{"formula": "Cs2HgS2", "sg": "Pbam", "xc": "PBEsol", "formation enthalpy [eV/atom]": -0.88}
{"formula": "Na2NbO6V", "sg": "Fm-3m", "xc": "rSCAN", "formation enthalpy [eV/atom]": -2.49}
{"formula": "FeI2", "case": "two-dimensional crystal, +1% in-plane biaxial strain", "xc": "PBEsol", "remark": "not the ground state", "net magnetic moment μ [μ_B/atom]": 1.33}
{"formula": "chalcopyrite P2SnZn", "case": "+1.5% uniaxial deformation along [001]", "measured": "P2SnZn (chalcopyrite, I-42d): band gap = 1.45 eV (300 K, direct, undoped)", "xc": "PBE0@PBE", "calculated energy gap [eV]": 2.23}
{"formula": "Mg2GeO4", "sg": "P-3m1", "case": "+1.6% uniaxial strain along [11-20]", "xc": "PBE", "m_h* (harmonic average over directions) [mₑ]": 4.376, "E(ε) − E(0) [meV/atom]": 0.943, "uniaxial normal stress (compression negative) [GPa]": 1.840}
{"formula": "B2 ClRb", "case": "+0.5% isotropic strain within the (110) plane", "measured": "unstrained ClRb (Fm-3m): band gap = 8.3 eV", "xc": "HSE06@PBE", "calculated E_g^dir [eV]": 6.489}
{"formula": "NaSnN", "sg": "P63mc", "case": "-3% uniaxial strain along [0001]", "xc": "GW (G₀W₀@PBE)", "calculated E_g^dir [eV]": 1.847}
{"formula": "4H-Ag", "case": "starting from the P63/mmc structure", "measured": "volume = 18.04 Å³/atom (diffraction)", "xc": "SevenNet-0 (machine-learned potential)", "cell volume per atom [A^3/atom]": 18.1}
{"formula": "Al3AsBiP", "sg": "Imm2", "xc": "MACE-MPA-0 (machine-learned potential)", "lowest optical phonon frequency at Γ (imaginary shown as negative) [cm^-1]": 67.32}
{"formula": "nickeline (AsNi)", "case": "pressurized to 5 GPa", "xc": "PBE", "near-Fermi-level density of states (DOS, window half-width ≈ 0.2 eV) [states/eV per atom]": 0.563, "Fermi-surface average of v_F [10⁵ m/s]": 5.456, "direction-averaged Drude plasma frequency [eV]": 6.535, "unscreened plasma energy in the basal plane [eV]": 6.494, "c-axis unscreened plasma energy [eV]": 6.618, "directionally averaged resistivity–mean free path product [10⁻¹⁶ Ω m²]": 8.264}
{"formula": "Ge3Ru4Si", "sg": "R3", "case": "-1% isotropic strain within the (0001) plane", "xc": "HSE06@PBE", "remark": "doubtful: the k-points may have missed a band edge, or a crossing of bands", "calculated energy gap [eV]": 0.25}
{"formula": "Re2Se3Te", "sg": "P3m1", "xc": "PBE+D3(BJ)", "near-Fermi-level density of states (DOS, window half-width ≈ 0.2 eV) [states/eV per atom]": 0.788, "spin polarization around the Fermi energy [%]": 17.71, "max. atomic spin moment m_s [μ_B]": 0.299}